[HSE06 hybrid DFT] trigonal LaGaTeO6 [No. 149]: calculated least direct gap = 5.42 eV, density = 5.99 g/cm³, energy above competing phases = -42 meV/atom
[r2SCAN+rVV10] monoclinic Ba5SnBr6 [No. 12]: mass that the first step gives off as Br = 37.3 %
[r2SCAN meta-GGA] triclinic As4O4Cl12 [No. 2]: calculated least direct gap = 2.07 eV
[r2SCAN meta-GGA] orthorhombic Si2ON2 [No. 62]: volume = 12.6 Å³/atom; vs expt.: Si2ON2 (Cmc21): volume 11.81 Å³/atom (diffraction)
[r2SCAN+rVV10] tetragonal Cr3O2F4 [No. 92]: volume = 11.0 Å³/atom
[r2SCAN meta-GGA] trigonal RbAu3Se2 [No. 164]: formation energy = -0.50 eV/atom
[r2SCAN+U] La2FeAlO6 [R-3]: calculated band gap = 2.68 eV
[r2SCAN meta-GGA] tetragonal YCo4Ni8 [No. 139]: largest atomic moment = 2.01 μB, magnetisation = 0.90 T, size of the spin polarisation at Fermi level = 64 %, lead of parallel spins over the best other order = 69 meV per magnetic atom
[r2SCAN meta-GGA] monoclinic BaMnRuH6 [No. 9]: volume = 11.4 Å³/atom
[r2SCAN+rVV10] triclinic RbAlGe2O6 [No. 1]: net magnetic moment = 0.00 μB/atom
[DFT (PBE)] orthorhombic YFe4Ge2 [No. 58]: formation energy = -0.33 eV/atom
[r2SCAN meta-GGA] tetragonal La3MnAsO3Te [No. 129]: largest atomic moment = 3.91 μB, magnetisation = 0.00 T, lead of parallel spins over the best other order = -477 meV per magnetic atom
[HSE06 hybrid DFT] monoclinic K2PdBr4 [No. 12]: calculated least direct gap = 2.79 eV; vs expt.: K2PdBr4 (P4/mmm): optical gap 1.82 eV (single crystal, 8 K, optical absorption)
[DFT (PBE)] CaGe2F6 [C2/c]: volume = 23.2 Å³/atom
[r2SCAN+rVV10] Sb2Te2S [P21/m]: calculated band gap = 0.63 eV
[r2SCAN+rVV10] rhombohedral BeZr6Br12 [No. 148]: volume = 26.7 Å³/atom